{"formula": "Pb2ZnBr6", "sg": "I4/mmm, no. 139", "case": "using the Pb2ZnCl6 cell parameters", "xc": "rVV10", "mean nearest-neighbour distance [Å]": 2.736, "mean radius of the first coordination shell around the bromine site [Å]": 3.102}
{"formula": "delafossite AgAlO2", "sg": "R-3m", "case": "-3.6% uniaxial strain along [0001]", "xc": "PET-OMat-S (machine-learned potential)", "remark": "without LO-TO splitting", "highest-frequency Γ mode without LO–TO splitting [cm⁻¹]": 720, "observed": "unstrained AgAlO2 (3-layer polytype, R-3m): highest zone-centre phonon = 711 cm⁻¹ (powder, Raman)"}
{"formula": "Hf2CSi", "sg": "R-3m, no. 166", "xc": "r2SCAN+rVV10", "remark": "doubtful: it includes the strain energy of another functional's geometry", "ΔEf [eV atom⁻¹]": -0.82}
{"formula": "HfAg3C", "sg": "Pm-3m, no. 221", "xc": "r2SCAN", "density of electronic states g(E) within roughly 0.2 eV on either side of the Fermi level [states/eV per atom]": 0.858, "modulus of rigidity (Hill average) [GPa]": 9.14, "aggregate Young's modulus Y (VRH) [GPa]": 26.82, "elastic modulus C11 [GPa]": 138.3, "elastic modulus C12 [GPa]": 135.3, "elastic modulus C44 [GPa]": 23.58}
{"formula": "Cd3SSeTe", "sg": "P3m1", "xc": "Stillinger-Weber (force field)", "lowest optical phonon frequency at Γ (imaginary shown as negative) [cm⁻¹]": 54.05}
{"formula": "ordered In0.5Ga0.5S", "sg": "I222, no. 23", "xc": "HSE06@PBE", "calculated smallest direct gap [eV]": 0.748}
{"formula": "ZnAg3", "sg": "Cmmm, no. 65", "xc": "revPBE", "transverse elastic wave velocity in the polycrystal [km s⁻¹]": 1.661, "θD from elastic constants [K]": 213.3}
{"formula": "LiCH3O3", "sg": "Pna21", "case": "at 1 GPa", "xc": "r2SCAN+D3(BJ)", "average volume per atom [A^3/atom]": 8.8}
{"formula": "SrCa2MgSi2", "sg": "Pmn21", "xc": "PBE0", "remark": "doubtful: the step to a band edge, which was taken from another method's bands, may not hold here", "calculated band-gap energy [eV]": 0.99}
{"formula": "RuMg", "sg": "P4/mmm", "xc": "PBEsol", "density of electronic states g(E) within roughly 0.2 eV on either side of the Fermi level [states/eV per atom]": 1.399, "Fermi velocity averaged over the Fermi surface [10⁵ m/s]": 3.659}
{"formula": "ordered Si0.5Ge2.5N4", "sg": "Pm, no. 6", "case": "+1.5% strain applied along the [001] axis", "xc": "PBEsol", "average volume per atom [A^3/atom]": 12.1}
{"formula": "VPt2Se4Te2", "sg": "P-3m1, no. 164", "xc": "LDA", "magnetic moment per atom [μ_B/atom]": 0.16}